Compound & Space group & System & observed & Theory & Cell volume per atom [Å³ per atom] \\
\hline
BaZrIr$_4$Al$_3$ & P4/mmm, No. 123 & - & - & r2SCAN meta-GGA & 18.5 \\
Y$_3$Si$_2$ & R$\bar{3}$, No. 148 & - & - & r2SCAN meta-GGA & 25.2 \\
ordered CdSiSb$_{0.5}$As$_{1.5}$ & Pc, No. 7 & - & - & r2SCAN+rVV10 & 25.1 \\
ordered Ga$_{1.5}$Al$_{0.5}$Se$_3$ & C2/m, No. 12 & - & - & r2SCAN+rVV10 & 24.5 \\
Pd2Pt3Hg2Bi4 & R-3m & - & - & r2SCAN meta-GGA & 22.7 \\
Bi$_2$Se$_2$S & R$\bar{3}$m, No. 166 & - & - & r2SCAN meta-GGA & 29.2 \\
Bi$_4$GeTe$_7$ & P$\bar{3}$m1, No. 164 & - & - & r2SCAN+rVV10 & 33.5 \\
Cu$_2$MgSnS$_4$ & I$\bar{4}$2m, No. 121 & - & - & r2SCAN+rVV10 & 20.3 \\
Sc$_6$AsTe$_7$I$_7$ & R32, No. 155 & - & - & r2SCAN+D4 & 35.3 \\
RaHfSe$_3$ & Pnma, No. 62 & - & - & r2SCAN meta-GGA & 29.9 \\
Ni$_3$BeSi$_2$ & P2$_1$2$_1$2$_1$, No. 19 & - & - & r2SCAN meta-GGA & 10.3 \\
ordered Cs$_{0.5}$Li$_{0.5}$Al$_2$SbTe$_2$ & Imm2, No. 44 & - & - & optB86b-vdW & 31.9 \\
Nb$_3$Sb$_4$Te$_3$ & Im$\bar{3}$m, No. 229 & - & - & r2SCAN meta-GGA & 24.2 \\
NaAl$_2$TaN$_4$ & P$\bar{3}$m1, No. 164 & - & - & r2SCAN+rVV10 & 11.3 \\
Rb3Y3Se4S2 & Cmcm & - & - & r2SCAN meta-GGA & 29.5 \\
In(IO3)3 & R-3 & - & volume = 14.97 Å³/atom (293 K, diffraction) & r2SCAN meta-GGA & 15.3 \\
C14 LuMg2 & P63/mmc & - & - & r2SCAN meta-GGA & 24.7 \\
Bi$_5$Cu$_6$Au(P$_2$Se$_6$)$_6$ & C2, No. 5 & - & - & r2SCAN+D4 & 24.9 \\
BaCu$_2$O$_4$ & Cmmm, No. 65 & - & - & r2SCAN meta-GGA & 15.7 \\
HgBeTe₂ & Pna2₁ & - & - & r2SCAN+rVV10 & 27.7 \\
Er$_3$CoI$_3$ & P2$_1$/m, No. 11 & - & - & r2SCAN+rVV10 & 29.7 \\
CuMo$_3$Te$_4$ & P$\bar{1}$, No. 2 & - & - & r2SCAN+rVV10 & 23.1 \\
PaRu2Ge2 & I4/mmm & - & - & r2SCAN meta-GGA & 17.5 \\
BiSbO$_3$ & P2$_1$/c, No. 14 & - & - & r2SCAN meta-GGA & 17.6 \\
YbPtInGa & Pnma, No. 62 & - & - & r2SCAN meta-GGA & 20.6 \\
RbCd$_{18}$Zn$_{17}$Se$_{35}$Cl & Pm, No. 6 & - & - & HSEsol & 25.4 \\
La$_2$ScZrN$_4$ & Pmma, No. 51 & - & - & r2SCAN meta-GGA & 14.4 \\
KSc$_3$O$_5$ & C2/m, No. 12 & - & - & r2SCAN+rVV10 & 13.5 \\
Na$_2$TeO$_3$ & P$\bar{3}$, No. 147 & treated as non-magnetic & Na2TeO3 (P21/c): volume = 14.67 Å³/atom (diffraction) & r2SCAN meta-GGA & 15.1 \\
CrIr$_3$ & Pm$\bar{3}$m, No. 221 & - & - & r2SCAN meta-GGA & 13.8 \\
ordered K$_{1.75}$Na$_{0.25}$Sn$_2$O$_3$ & R3, No. 146 & - & - & HSE06 hybrid DFT & 20.8 \\
Li$_2$Mg$_5$N$_4$ & I$\bar{4}$2m, No. 121 & - & - & r2SCAN meta-GGA & 11.2 \\